DFT results

According to HSE06, BaSrAg2Au2Sn2Se8 in P2 (-2% biaxial strain in the (001) plane) has a volume of 28.8 Å³ per atom. At the rigid-ion Morse (force field) level, Ruddlesden-Popper Ba$_2$SnO$_4$ shows a volume of 16.4 Å³ per atom. When it is measured, the volume is 16.17 Å³/atom (diffraction). At the MACE-MPA-0 (machine-learned potential) level, Hf$_4$N$_5$ in C2/m shows a volume of 12.8 Å³ per atom. At the N12 level, Pb4SnS3Se2 in I4/mmm (-2% uniaxial strain along [110]) shows a volume of 26.5 Å³ per atom. According to SevenNet-0 (machine-learned potential), Ag$_2$Nb$_2$SeS$_5$ in Cm has a volume of 19.4 Å³ per atom. At the MACE-MPA-0 (machine-learned potential) level, V$_3$WSi$_2$C$_6$ in P3m1 (P3m1 order with 33% unlike pairs) shows a volume of 11.3 Å³ per atom. At the PBEsol level, Fe3CoPdNi in P3m1 shows a volume of 11.7 Å³ per atom. At the SevenNet-0 (machine-learned potential) level, ReNiSn in P$\bar{4}$3m (at 5 GPa) shows a volume of 16.6 Å³ per atom. According to PBEsol, Mg$_2$GePbP$_4$ in I$\bar{4}$ has a volume of 24.0 Å³ per atom. According to r2SCAN, Ti$_2$V$_2$C$_3$ in C2/m (-2.25% biaxial strain in the (001) plane) has a volume of 10.5 Å³ per atom. At the GAM level, Pd5Cu3 in P4/mmm shows a volume of 14.8 Å³ per atom. At the PBEsol level, ScAgZn$_2$ in Fm$\bar{3}$m shows a volume of 16.0 Å³ per atom. According to r2SCAN, Sr2Cu6Sn in C2/m has a volume of 18.5 Å³ per atom. At the SevenNet-l3i5+D3(BJ) (machine-learned potential) level, CIF$_3$ in Cmc2$_1$ shows a volume of 20.5 Å³ per atom. At the HSE06 level, Al in P6/mmm shows a volume of 18.6 Å³ per atom. As measured, Al (Fm-3m) has a volume of 16.60 Å³/atom (diffraction). According to r2SCAN+rVV10, CsFeO2 in Fd-3m (remark: not the ground state) has a volume of 19.7 Å³ per atom. According to r2SCAN+rVV10, TiNiCuAl in P$\bar{3}$m1 has a volume of 13.4 Å³ per atom. According to HSE06, In$_7$Pb$_5$ in Pmm2 (+2.25% biaxial strain in the (001) plane) has a volume of 29.0 Å³ per atom. At the rev-vdW-DF2 level, WMo$_2$Se$_2$Te$_4$ in P3m1 shows a volume of 24.4 Å³ per atom. According to HSE06, Zn$_3$InAlSe$_6$ in R3 has a volume of 25.1 Å³ per atom. At the r2SCAN level, CeN in Fm$\bar{3}$m (-1% biaxial strain in the (111) plane) shows a volume of 15.8 Å³ per atom. As measured, unstrained CeN (Fm-3m) has a volume of 15.73 Å³/atom (diffraction). At the EAM (force field) level, Fe4CoAl2 in R-3m (at 6 GPa) shows a volume of 12.0 Å³ per atom. At the HSE06 level, W$_8$Pt in I4/mmm shows a volume of 15.8 Å³ per atom. At the mBEEF level, Yb$_2$PdAuSb$_2$ in P$\bar{4}$m2 shows a volume of 23.7 Å³ per atom. At the PBEsol level, CrCo$_2$Ge in P4/mmm (at 6 GPa) shows a volume of 11.1 Å³ per atom. According to PBEsol, Fe$_6$GaMg in P4/mmm has a volume of 12.1 Å³ per atom. At the SevenNet-l3i5 (machine-learned potential) level, Y$_6$O$_3$N$_2$ in C2/m shows a volume of 16.0 Å³ per atom. At the PBEsol level, Cs$_2$InBiBr$_6$ in Fm$\bar{3}$m shows a volume of 39.6 Å³ per atom. According to LDA, Cd5S2SeTe2 in I4mm has a volume of 23.6 Å³ per atom. According to HSE06, Ge6SSe3Te2 in P3m1 (+3% biaxial strain in the (0001) plane) has a volume of 24.7 Å³ per atom. According to MACE-MPA-0 (machine-learned potential), V$_6$MnCo in Cmmm (P4/mmm order) has a volume of 12.6 Å³ per atom. At the HSE06 level, YC in P$\bar{6}$m2 shows a volume of 16.6 Å³ per atom.